C2H8Li2N8O8 (C2/c): calculated and measured properties

Volume
- calculated, r2SCAN+rVV10: 8.75 Å³/atom
- measured: 9.12 Å³/atom (153 K, diffraction)